{"compound": "CuAsSe", "space_group": "Pbcn", "method": "r2SCAN meta-GGA", "magnetization M [μB/atom]": 0.00}
{"compound": "silver antimonate", "space_group": "Cmcm", "method": "SCAN", "average volume per atom [Å^3/atom]": 12.5, "measured": "AgSbO3 (Fd-3m): volume = 13.44 Å³/atom (298 K, diffraction)"}
{"compound": "rubidium scandium sulfide Rb₄Sc₁₅S₂₁", "space_group": "Cm", "method": "r2SCAN meta-GGA", "magnetization M [μB/atom]": 0.00}
{"compound": "KNb13O33", "space_group": "Pmmm", "method": "r2SCAN meta-GGA", "average volume per atom [Å^3/atom]": 15.1}